Calculated properties

At the r²SCAN level, hexagonal La-Cu-Al compound LaCu3Al2 (P6/mmm) shows a volume of 17 Å³ per atom.

According to BEEF-vdW, tetragonal Sr-Pt-Pb compound SrPtPb3 (I4mm) (external pressure of 5 GPa) has a volume of 29 Å³ per atom.

At the MACE-MPA-0+D3(BJ) (machine-learned potential) level, monoclinic ordered LiZnAs0.75P0.25 (Cm) shows a volume of 16 Å³ per atom.

According to vdW-DF-cx, antiperovskite Mg3NSb (+0.8% (001) biaxial strain) has a volume of 17 Å³ per atom.

At the r²SCAN level, Sc2AlGaN4 (C2/m) (+1.2% biaxial strain in the (001) plane) shows a volume of 10 Å³ per atom.

At the r²SCAN level, orthorhombic LaWO4 (lanthanum tungsten oxide) (Cmmm) shows a volume of 14 Å³ per atom.

In the lab, unstrained TeO2 (P41212) shows a volume of 14.66 Å³/atom (diffraction). According to GGA-PBEsol, paratellurite (TeO2) (uniaxially strained by +2.4% along [100]) has a volume of 15 Å³ per atom.

According to DFT-LDA, tetragonal Al-Sc-Zr compound AlScZr2 (P4mm) has a volume of 20 Å³ per atom.

At the BEEF-vdW level, Au2Mn (C2/m) shows a volume of 18 Å³ per atom.

At the DFT-LDA level, rhombohedral ordered Ga0.75Al0.25P0.5As0.5 (R3m) (+3% (11-20) biaxial strain) shows a volume of 22 Å³ per atom.

At the r²SCAN+D3(BJ)-ATM level, tetragonal K2InF5 (potassium indium fluoride) (P4/mmm) shows a volume of 19 Å³ per atom.

At the DFT-LDA level, orthorhombic La2AlSi2 (lanthanum aluminum silicide) (Immm) shows a volume of 22 Å³ per atom.